First-principles data

## ZrCuAl$_{2}$ (space group Cmcm, No. 63)
DFT-PBEsol results
V/N: 16 Å³/atom

## Zn$_{5}$Cu$_{4}$ (space group I4/mmm, No. 139), on the lattice of Au5Cu4
r2SCAN+rVV10+SOC results
density of states N(E) averaged over approximately E$_{F}$ ± 0.2 eV: 0.232 states/eV per atom

## CsKBr2 (space group Fm-3m), on the lattice of RbKBr2
DFT (r2SCAN) results
remark: without LO-TO splitting
ω$_{max}$(Γ): 97 1/cm

## Al$_{5}$As$_{2}$Sb$_{3}$ (space group R3m, No. 160)
AM05 results
remark: doubtful: it includes the strain energy of another functional's geometry
formation energy per atom: -0.2 eV atom⁻¹

## GeO (space group P2$_{1}$3, No. 198)
WC results
calculated smallest direct gap: 2.577 eV

## FrCsBr$_{2}$Cl$_{2}$ (space group P$\bar{1}$, No. 2)
EV93 results
remark: doubtful
reciprocal of the direction-averaged inverse hole effective mass: 1.389 m_0

## TiSSe (space group P3m1, No. 156)
r2SCAN+D3(BJ) results
min. optical phonon freq. at Γ (imag. as negative): 26.71 1/cm

## CsLuCdBr$_{6}$ (space group P312, No. 149)
DFT (r2SCAN) results
remark: without LO-TO splitting
ω$_{max}$(Γ): 174 1/cm

## Ge$_{3}$Si$_{7}$ (space group R3m, No. 160)
DFT-PBEsol results
min. optical phonon freq. at Γ (imag. as negative): 60.68 1/cm

## RbBrF$_{2}$ (space group P6$_{3}$/mmc, No. 194)
r2SCAN+D3(BJ) results
m$_{e}$*: 1.14 m_0

## Cu$_{2}$B$_{2}$S$_{3}$Se (space group C2, No. 5)
mBJ results
calculated energy band gap: 2.1 eV

## Al$_{5}$Si (space group P$\bar{6}$2m, No. 189)
PET-MAD-S 1.6 (machine-learned potential) results
formation energy per atom: 0.2 eV atom⁻¹

## Zr$_{3}$HfZn$_{4}$ (space group P4/mmm, No. 123)
MACE-MPA-0 (machine-learned potential) results
formation energy per atom: -0.3 eV atom⁻¹

## hcp Cd, -1.5% uniaxial strain along [11-20]
DFT (r2SCAN) results
density: 8.503 g cm⁻³
average nearest-neighbor distance: 2.932 Å
shortest Cd–neighbor distance in the first coordination shell: 2.932 Å
experimental value: unstrained Cd (hexagonal, P63/mmc): density 8.65 g/cm³ (298 K)

## TiRhIrIn (space group F-43m)
DFT-PBEsol results
remark: doubtful: the cell is unstable against strain in DFT
elastic tensor component C$_{11}$: 142.8 GPa
elastic tensor component C$_{12}$: 248.7 GPa
elastic tensor component C$_{44}$: 75.97 GPa

## Ta5Nb2 (space group R-3m)
DFT-PBEsol results
remark: without LO-TO splitting
ω$_{max}$(Γ): 188 1/cm

## CuTaGe (space group I4/mmm, No. 139)
PBEsol+SOC results
density of states N(E) averaged over approximately E$_{F}$ ± 0.2 eV: 0.243 states/eV per atom

## CsRbS (space group P4$_{2}$/mmc, No. 131)
r2SCAN+rVV10 results
remark: doubtful: it includes the strain energy of another functional's geometry
formation energy per atom: -1.3 eV atom⁻¹

## Ga5PAsSb3 (space group R3m)
HSE12+SOC results
remark: doubtful: so small a gap may close between the k-points
calculated energy band gap: 0.1 eV

## FeCd$_{2}$Ag (space group P4/mmm, No. 123)
MACE-MPA-0 (machine-learned potential) results
formation energy per atom: 0.2 eV atom⁻¹

## MoZr2N (space group Immm)
DFT (r2SCAN) results
density: 7.250 g cm⁻³
average nearest-neighbor distance: 2.137 Å
unit-cell parameter a: 3.341 Å
b: 3.984 Å
lattice constant c: 10.06 Å
mean bond length between the Mo site and its 2 nearest neighbours: 1.992 Å

## HfGeO$_{4}$ (space group I4$_{1}$/amd, No. 141)
DFT (LDA) results
min. optical phonon freq. at Γ (imag. as negative): 92.93 1/cm

## BaScCu$_{2}$Ge$_{2}$ (space group P$\bar{3}$m1, No. 164)
PET-OMat-S (machine-learned potential) results
min. optical phonon freq. at Γ (imag. as negative): 71.54 1/cm

## ZrTiTe$_{4}$ (space group P2/m, No. 10), -3% uniaxial strain along [001], other dimensions held
HSE06+D3(BJ) results
remark: doubtful
density of states N(E) averaged over approximately E$_{F}$ ± 0.2 eV: 0.246 states/eV per atom

## InSbSe3 (space group Cmc21), -3% uniaxial strain along [100]
MACE-MPA-0+D3(BJ) (machine-learned potential) results
remark: without LO-TO splitting
ω$_{max}$(Γ): 217 1/cm

## Ba$_{3}$BrCl$_{5}$ (space group Amm2, No. 38)
TASK results
reciprocal of the direction-averaged inverse hole effective mass: 3.068 m_0

## Nb$_{2}$Mo$_{3}$N$_{5}$ (space group P$\bar{6}$m2, No. 187)
DFT-PBEsol results
elastic tensor component C$_{33}$: 766.9 GPa
elastic tensor component C$_{44}$: 161.8 GPa
polycrystalline Poisson's ratio ν (Hill average): 0.265
polycrystalline longitudinal sound velocity: 8.425 km/s
speed of sound (shear waves, polycrystal): 4.761 km/s
θ$_{D}$ from the mean sound velocity: 726.9 K

## Ti$_{3}$MoCu$_{2}$ (space group P4/mmm, No. 123)
hybrid DFT (HSE06) results
density of states N(E) averaged over approximately E$_{F}$ ± 0.4 eV: 0.809 states/eV per atom

## Zr$_{3}$V$_{2}$CN$_{4}$ (space group P3m1, No. 156)
DFT (r2SCAN) results
remark: doubtful: it includes the strain energy of another functional's geometry
formation energy per atom: -1.1 eV atom⁻¹

## tetragonal AgGaS$_{2}$
DFT (LDA) results
V/N: 20 Å³/atom
experimental value: volume 21.30 Å³/atom (diffraction)

## IBrCl$_{2}$ (space group P$\bar{1}$, No. 2), at 8 GPa
vdW-DF3-opt2 results
V/N: 24 Å³/atom

## LiCuSc$_{2}$Se$_{4}$ (space group I$\bar{4}$2m, No. 121), +3.6% shear strain between [100] and [001]
rev-vdW-DF2 results
calculated energy band gap: 1.5 eV